C15 NbCo2 (Fd-3m) | PET-OMat (a learned potential that was trained on PBE), at its own relaxed structure and not DFT's | ΔH_f: -0.15 eV per atom [measured: formation enthalpy = -13.7 kcal/mol, or -0.198 eV/atom (298 K)]
Ca10Ge16B6O51 (Pba2) | RPBE | ΔH_f: -2.04 eV per atom
Rh2O3 (R-3c) | HSEsol | ΔH_f: -0.95 eV per atom [measured: Rh2O3 (phase not stated): formation enthalpy = -91.5 kcal/mol (298 K)]
CsCl-type TlBr (Pm-3m) | BLYP | ΔH_f: -0.91 eV per atom [measured: formation enthalpy = -172.7 kJ/mol (298 K)]
AlB2-type HfB2 | r²SCAN+D3 | ΔH_f: -1.10 eV per atom [measured: formation enthalpy = -336.1 kJ/mol, or -1.161 eV/atom (298 K)]
RbInS2 (C2/c) | revTPSS | ΔH_f: -0.99 eV per atom
HgSO4 (Pmn21) | PBEsol | ΔH_f: -1.10 eV per atom [measured: formation enthalpy = -704.2 kJ/mol, or -1.216 eV/atom (orthorhombic, 298 K)]
CsSbSe2 (P21/c) | PBE | ΔH_f: -0.72 eV per atom
TiAl3-type TaPd3 | optB86b-vdW | ΔH_f: -0.50 eV per atom [measured: formation enthalpy = -144.4 kJ/mol (direct synthesis calorimetry at 1473 K)]
VCl3 (R-3) | PBE+D3 | ΔH_f: -1.34 eV per atom [measured: formation enthalpy = -580.8 kJ/mol (298 K, standard value quoted from the CRC Handbook)]
HoB2 (P6/mmm) | HSEsol | ΔH_f: -0.69 eV per atom
Hf2Au (I4/mmm) | LDA | ΔH_f: -0.46 eV per atom
BaSn2S5 (Pccn) | revPBE+D3 | ΔH_f: -0.95 eV per atom
Cs2CuNbSe4 (Fddd) | revPBE | ΔH_f: -0.99 eV per atom
Nd2Te3 (Pnma) | r2SCAN | ΔH_f: -1.74 eV per atom [measured: Nd2Te3 (phase not stated): formation enthalpy = -190 kcal/mol (298 K)]
tetragonal Fe2B | vdW-DF3-opt2 | ΔH_f: -0.32 eV per atom [measured: formation enthalpy = -66.89 kJ/mol (powder, 298 K)]
rock-salt SrO (Fm-3m) | HSE06 | ΔH_f: -2.76 eV per atom [measured: formation enthalpy = -3.059 eV/atom (NaCl type)]
perovskite PrScO3 | B3LYP | ΔH_f: -3.79 eV per atom
Pd2ZrSn (Fm-3m) | BLYP | ΔH_f: -0.61 eV per atom
rutile-type CoF2 | vdW-DF-cx | ΔH_f: -1.69 eV per atom [measured: formation enthalpy = -157 kcal/mol (298 K)]
tetragonal PbTiO3 (P4mm) | r²SCAN+D4 | ΔH_f: -2.60 eV per atom [measured: formation enthalpy = -1194 kJ/mol (298 K, Kubaschewski's thermochemical tables)]
Na2Ti3O7 (P21/m) | PBEsol | ΔH_f: -2.83 eV per atom [measured: formation enthalpy = -850 kcal/mol (298 K)]
Ba2BiFeS5 (Pnma) | r2SCAN | ΔH_f: -1.44 eV per atom
La4FeSb2Se10 (Pbcm) | HSEsol | ΔH_f: -1.52 eV per atom